## TlAsClF3 (space group P-1, triclinic)
r²SCAN results
E_g (r2SCAN, no SOC): 4.21 eV

## Ba3Ga2HfO8 (space group P-3m1, trigonal)
r²SCAN results
E_g (r2SCAN, no SOC): 4.52 eV

## ZnP2 (space group Pna2_1, orthorhombic)
r²SCAN results
E_g (r2SCAN, no SOC): 1.66 eV
experiment: ZnP2 (P41212): band gap 2.18 eV (single crystal, 293 K)

## C12H12Cl6Cu2Zr (space group P2_1/m, monoclinic)
r²SCAN results
E_g (r2SCAN, no SOC): 2.15 eV

## C4H5IN4O2 (space group P-1, triclinic)
r²SCAN results
E_g (r2SCAN, no SOC): 2.58 eV

## Cs2Zr(IO3)6 (space group R-3, rhombohedral)
r²SCAN results
E_g (r2SCAN, no SOC): 3.87 eV

## Tl2CdBr4 (space group Pbam, orthorhombic)
r²SCAN results
E_g (r2SCAN, no SOC): 3.11 eV

## RbTlGa2Cl8 (space group R-3, rhombohedral)
r²SCAN results
E_g (r2SCAN, no SOC): 5.13 eV

## Ba2PdThO6 (space group Fm-3m)
r²SCAN results
E_g (r2SCAN, no SOC): 2.17 eV

## C13H14N2O (space group P-1, triclinic)
r²SCAN results
E_g (r2SCAN, no SOC): 1.96 eV

## Na2PdH2F8 (space group C2/m, monoclinic)
r²SCAN results
E_g (r2SCAN, no SOC): 2.53 eV

## CsTl2InCl6 (space group R-3, rhombohedral)
r²SCAN results
E_g (r2SCAN, no SOC): 4.12 eV

## C11H16ClN3O6S2 (space group P-1)
r²SCAN results
E_g (r2SCAN, no SOC): 3.44 eV

## C12H9Cl3INO (space group P-1, triclinic)
r²SCAN results
E_g (r2SCAN, no SOC): 3.38 eV

## CeHf3O8 (space group P-1)
r²SCAN results
E_g (r2SCAN, no SOC): 2.39 eV

## C16H12ClNOS (space group P-1, triclinic)
r²SCAN results
E_g (r2SCAN, no SOC): 2.96 eV

## HgI2Cl (space group P1)
r²SCAN results
E_g (r2SCAN, no SOC): 2.04 eV

## C10H8BiCl3N2 (space group P-1, triclinic)
r²SCAN results
E_g (r2SCAN, no SOC): 2.71 eV

## K5Tl3O (space group Cmcm)
r²SCAN results
E_g (r2SCAN, no SOC): 0.20 eV

## Y3GeO5(OH)3 (space group P2_1/m, monoclinic)
r²SCAN results
E_g (r2SCAN, no SOC): 5.01 eV

## ordered Cs2Rb0.5K0.5Sb (space group P-6m2, hexagonal)
r²SCAN results
E_g (r2SCAN, no SOC): 0.52 eV

## BiZr3F15 (space group P-1, triclinic)
r²SCAN results
E_g (r2SCAN, no SOC): 5.80 eV

## Th3WN6 (space group Cmc21)
r²SCAN results
E_g (r2SCAN, no SOC): 2.56 eV

## CsRb2SbSe4 (space group I-4, tetragonal)
r²SCAN results
E_g (r2SCAN, no SOC): 2.01 eV